First-principles data

Calculations on Al2PAs (P-4m2) with GGA-PBEsol yield a lattice constant a of 3.941 Å, a lattice constant c of 5.570 Å, a density of 3.069 g/cm³, a mean distance to the nearest neighbour of 2.399 Å, a shortest distance from P to its first shell of neighbours of 2.385 Å and a longest distance from P to its first shell of neighbours of 2.385 Å.

Calculations on LiC (Immm) (at 8 gigapascals) with GGA-PBEsol yield a computed band gap of 2.87 eV.

Calculations on GaAl2P3 (Imm2) with GGA-PBEsol yield a lattice constant a of 3.863 Å, a lattice constant b of 11.59 Å, a lattice constant c of 5.459 Å, a density of 2.945 g/cm³ and a mean distance to the nearest neighbour of 2.362 Å.

With GGA-PBE, we obtain for Cd2ZnS3 (I-4m2) a lowest optical phonon at the zone centre (negative if imaginary) of 50.77 cm⁻¹.

With GGA-PBEsol, we obtain for c-boron arsenide (+3% strain applied along the [111] axis) a computed smallest direct gap of 2.691 eV. In the lab, unstrained BAs (F-43m) shows a smallest direct gap of 4.12 eV (298 K, ellipsometry).

With GGA-PBEsol, we obtain for fluorite-type AuGa2 (at the lattice parameters of AuAl2) an electron-phonon coupling constant λ of 0.481 and an electrons' mean free path at 300 K of 12.71 nm. In the lab, unstrained AuGa2 (fluorite, Fm-3m) shows an electron–phonon coupling constant of 0.442 (single crystal, by McMillan's formula, from measured Tc, assuming mu* = 0.1).

With GGA-PBEsol, we obtain for Nb3CN2 (I4/mmm) a density of 8.250 g/cm³, a mean distance to the nearest neighbour of 2.177 Å, a lattice constant a of 3.114 Å, a lattice constant c of 13.23 Å and a mean distance from the Nb site to its 6 nearest neighbours of 2.203 Å.

Calculations on hcp magnesium (at 2 gigapascals) with PET-OMAD-S (machine-learned potential) yield a shear modulus (Hill average) of 22.70 GPa, a Young's modulus (Hill average) of 58.00 GPa, an elastic constant C11 of 74.96 GPa, an elastic constant C12 of 32.44 GPa, an elastic constant C13 of 23.58 GPa and an elastic constant C33 of 82.13 GPa. Measurements on Mg (P63/mmc) at ambient pressure find a shear modulus of 16.5 GPa (298 K), a Young's modulus of 44 GPa (tensile), a C11 of 59.7 GPa (experimental value quoted from the AIP Handbook), a C12 of 26.24 GPa (single crystal, 298 K, adiabatic, ultrasonic pulse) and a C13 of 21.7 GPa (single crystal, 298 K, adiabatic, ultrasonic pulse). Measurements on Mg (hcp, P63/mmc) at ambient pressure find a C33 of 61.7 GPa (single crystal, 298 K).